First-principles data

MACE-MPA-0 (machine-learned potential) run on TiMnFePt (F-43m), +2.25% biaxial strain in the (001) plane finished: cell volume per atom = 14.4 Å3/atom
r2SCAN run on monoclinic Pb₃SnSeSTe₂ (Pm, monoclinic), Pm ordered phase, 40% dissimilar pairs finished: cell volume per atom = 31.2 Å3/atom
MS0 run on trigonal ULa₂O₆ (P3̄m1, trigonal) finished: cell volume per atom = 14.4 Å3/atom
PET-OMAD-S+D3(BJ) (machine-learned potential) run on Ga5PAs2Sb2 (I-4m2) finished: cell volume per atom = 23.5 Å3/atom
HSE06 run on monoclinic Sr₄ZnCdO₆ (C2/m, monoclinic), at p = 4 GPa finished: cell volume per atom = 15.1 Å3/atom
HSE06 run on tetragonal ZrNi₄S₄ (I4̄2m, tetragonal) finished: cell volume per atom = 16.5 Å3/atom
r2SCAN+D3(BJ) run on C10H6Te2 (P-1), at 0.5 GPa finished: cell volume per atom = 12.1 Å3/atom; vs expt.: C10H6Te2 (P-1) at ambient pressure: volume 13.11 Å³/atom (298 K, diffraction)
PBEsol run on monoclinic Li₂CuTaS₄ (Pc, monoclinic) finished: cell volume per atom = 20.4 Å3/atom